Computed values

r²SCAN run on ScRu2Ga2 (P4/mbm) finished: N_3d(EF) of Sc in states/(eV·Sc atom) = 0.19, N_4d(EF) of Ru in states/(eV·Ru atom) = 0.52, N_4s(EF) of Ga in states/(eV·Ga atom) = 0.011, N_4p(EF) of Ga in states/(eV·Ga atom) = 0.14
r²SCAN run on SrGeOS (Pbcm) finished: germanium 4s occupation number per atom = 1.5, mean energy of the filled germanium 4s states measured from the valence band edge = -5.48 eV, germanium 4p occupation number per atom = 1.7, mean energy of the filled germanium 4p states measured from the valence band edge = -2.99 eV, oxygen 2p occupation number per atom = 5.1, mean energy of the filled oxygen 2p states measured from the valence band edge = -3.60 eV
r2SCAN+rVV10 run on NaTi3Bi5 (P6/mmm) finished: N_3d(EF) of Ti in states/(eV·Ti atom) = 0.82, N_6s(EF) of Bi in states/(eV·Bi atom) = 0.016, N_6p(EF) of Bi in states/(eV·Bi atom) = 0.27
r²SCAN run on Na2TeO4 (P21/c) finished: mean atomic volume = 13.2 Å³/atom; vs experimental value: volume 13.20 Å³/atom (diffraction)
r²SCAN run on AgZnGa (C2/m) finished: enthalpy of formation = 0.05 eV atom⁻¹
r2SCAN+rVV10 run on PbOsCl6 (C2/c) finished: absolute local spin moment on Os including SOC = 1.05 μB
r2SCAN+rVV10 run on YAuSnSe3 (Pnma) finished: closest Au–Se contact distance = 2.43 Å, closest Sn–Se contact distance = 2.77 Å, closest Y–Se contact distance = 2.81 Å
r²SCAN run on CaLa2PdIn3Ge2 (Amm2) finished: closest Pd–In contact distance = 2.86 Å, closest In–Ge contact distance = 2.91 Å, closest Ca–Pd contact distance = 3.06 Å, closest La–Pd contact distance = 3.11 Å